BaSrMgTeO6 (space group F-43m, no. 216), p-type carriers by r2SCAN + spin-orbit coupling -> Seebeck coefficient at 600 K (doping 1e+18 per cm³) 807 μV/K, Seebeck coefficient at 600 K (doping 1e+19 per cm³) 609 μV/K, Seebeck coefficient at 600 K (doping 1e+20 per cm³) 411 μV/K, Seebeck coefficient at 600 K (doping 1e+21 per cm³) 215 μV/K
body-centered tetragonal NbO2 (space group I4_1/a, no. 88), at 300 kelvin by r²SCAN -> lattice thermal conductivity (a) 5.5 W/(m K), lattice thermal conductivity (b) 5.5 W/(m K), lattice thermal conductivity (c) 7.8 W/(m K) [measured: NbO2 (I41/a): thermal conductivity 3 W/(m K) (film, 68 nm, in the basal plane, 295 K, time-domain thermoreflectance), thermal conductivity 2.9 W/(m K) (film, 52 nm, along c, 295 K, time-domain thermoreflectance)]